Simulation summary

- GaBP2 in No. 156: SevenNet-0 (machine-learned potential) bulk modulus B 105 GPa
- ordered Sr0.5Ca0.5ZrO3 in No. 65: SevenNet-0+D3(BJ) (machine-learned potential) bulk modulus B 152 GPa
- NbN in Fm-3m: PET-OMAD-S (machine-learned potential) bulk modulus B 351 GPa [experimental value: bulk modulus = 348 GPa]
- Eu3STe2 in P-3m1: r²SCAN bulk modulus B 40 GPa
- manganese disilicide (MnSi2) in No. 225: PBE bulk modulus B 120 GPa
- tellurium (Te) in No. 221: r²SCAN bulk modulus B 55 GPa [experimental value: Te (hexagonal, P3121): bulk modulus = 23.02 GPa]
- MgSn7O8 in No. 107: MACE-MPA-0+D3(BJ) (machine-learned potential) bulk modulus B 59 GPa
- MgPt2 in No. 227: PBE bulk modulus B 157 GPa
- InAlNSb in No. 156: PET-OMat-S (machine-learned potential) bulk modulus B 64 GPa
- indium phosphide (InP): AM05 bulk modulus B 64 GPa [experimental value: bulk modulus = 71 GPa (cubic)]
- antifluorite rubidium oxide: PBEsol bulk modulus B 27 GPa
- GeSe2 in I-42d: PBE bulk modulus B 15 GPa
- LiAg7 in No. 225: PET-OMAD-S (machine-learned potential) bulk modulus B 101 GPa
- HfTi2Nb2N5 in No. 160: MACE-MPA-0 (machine-learned potential) bulk modulus B 282 GPa
- BaNbO2S in No. 123: LDA bulk modulus B 147 GPa
- HfSiN2O in No. 8: SevenNet-0 (machine-learned potential) bulk modulus B 105 GPa
- scandium aluminate (ScAlO3) in No. 155: MACE-MPA-0+D3(BJ) (machine-learned potential) bulk modulus B 198 GPa [experimental value: ScAlO3 (Pnma): bulk modulus = 218 GPa (isothermal equation of state from diffraction to 5.2 GPa)]
- ordered Ge0.5Sn0.5O2 in No. 216: r²SCAN bulk modulus B 103 GPa
- RuPdGe2 in No. 4: MACE-MPA-0 (machine-learned potential) bulk modulus B 124 GPa
- ScInGa2O6 in No. 146: MACE-MPA-0 (machine-learned potential) bulk modulus B 176 GPa
- ordered InGa0.5Al0.5Se3 in No. 187: MACE-MPA-0 (machine-learned potential) bulk modulus B 58 GPa
- TiGeO4 in No. 65: PBE bulk modulus B 201 GPa
- Li2ZnVO4 in No. 187: PET-OMat-S (machine-learned potential) bulk modulus B 111 GPa
- α-tungsten trioxide in No. 129: r²SCAN bulk modulus B 170 GPa [experimental value: WO3 (P21/c): bulk modulus = 27 GPa]
- W2IrPt in Pmm2: PET-OMat-S (machine-learned potential) bulk modulus B 297 GPa
- YZn in No. 166: LDA bulk modulus B 52 GPa [experimental value: YZn (Pm-3m): bulk modulus = 64.2 GPa (single crystal, from single-crystal elastic constants)]
- NbAlB4 in No. 47: MACE-MPA-0 (machine-learned potential) bulk modulus B 282 GPa
- ordered Sn0.75Ge0.25O2 in No. 65: r²SCAN bulk modulus B 226 GPa
- YInN2 in P4/nmm: PET-MAD-S 1.6 (machine-learned potential) bulk modulus B 154 GPa
- ordered Ca0.5Sr0.5SnO3 in No. 225: rigid-ion Morse (force field) bulk modulus B 157 GPa
- LaAu3Al7 in No. 167: MACE-MPA-0 (machine-learned potential) bulk modulus B 109 GPa
- Ti2TaAl3 in No. 123: SevenNet-l3i5 (machine-learned potential) bulk modulus B 125 GPa